formula  symmetry  functional  remark  result  measured
In₂SnF₆  Fm3̄m  DFT (r2SCAN)  -  conduction-band effective mass 0.58 mₑ  -
2H-CuAlO₂  P6₃/mmc  r2SCAN+D4  doubtful  direction-averaged hole mass mh (harmonic mean) 4.882 mₑ  CuAlO2 (delafossite 3R, R-3m): hole mass = 0.9 m_e (single crystal, in the basal plane, 300 K, ARPES)